PBE+D3(BJ) predicts that wurtzite indium phosphide ((0001) biaxial strain, ε = -2%) has a cell volume per atom of 25.3 Å^3/atom. Experimentally, unstrained InP (F-43m) has a volume of 25.03 Å³/atom (diffraction).
GFN1-xTB (tight binding) gives SnGe [I-4m2, #119] (pressure: 4 GPa) a cell volume per atom of 19.3 Å^3/atom.
DFT-r2SCAN gives Hf3CN2 [P2/m] (+3% biaxial strain in the (100) plane) a cell volume per atom of 12.3 Å^3/atom.
PET-OMAD-S (machine-learned potential) gives HfNbN2 [P4/mmm, #123] a cell volume per atom of 10.9 Å^3/atom.
SevenNet-0 (machine-learned potential) predicts that SiGe [Ama2, #40] has a cell volume per atom of 21.8 Å^3/atom.
SevenNet-l3i5 (machine-learned potential) gives TaWMoP3 [P3m1, #156] a cell volume per atom of 15.1 Å^3/atom.
DFT (LDA) predicts that Ta2S5 [Pbam, #55] has a cell volume per atom of 23.7 Å^3/atom.
EAM (force field) predicts that Fe2PtNi9 [Cmmm, #65] (-1.6% [100] uniaxial strain) has a cell volume per atom of 11.0 Å^3/atom.
DFT-PBEsol gives NbCoCu [Imma, #74] (-1.2% [001] uniaxial strain) a cell volume per atom of 12.7 Å^3/atom.
DFT-PBEsol gives Pb3FeN3 [P6_3/m, #176] a cell volume per atom of 18.3 Å^3/atom.
PET-MAD-S 1.6 (machine-learned potential) predicts that PdSe2 (palladium diselenide) [Pa-3, #205] has a cell volume per atom of 20.5 Å^3/atom. Experiment gives PdSe2 (Pbca) a volume of 21.20 Å³/atom (diffraction).
DFT (LDA) gives Hg7S6Se [R3m, #160] a cell volume per atom of 25.3 Å^3/atom.
MACE-MPA-0 (machine-learned potential) predicts that Hf3SnO8 [I212121] has a cell volume per atom of 14.2 Å^3/atom.
GFN1-xTB (tight binding) gives SnGe4Si [Imm2] (-2% biaxial strain in the (001) plane) a cell volume per atom of 24.7 Å^3/atom.
DFT-PBEsol predicts that MoB2 [P63/mmc] (+1.5% biaxial strain in the (11-20) plane) has a cell volume per atom of 9.6 Å^3/atom. Measurements on unstrained MoB2 (P6/mmm) find a volume of 8.27 Å³/atom (diffraction).
PET-OMAD-S (machine-learned potential) gives Sr2HfTiO6 [Fm-3m] (-2% biaxial strain in the (001) plane) a cell volume per atom of 12.3 Å^3/atom.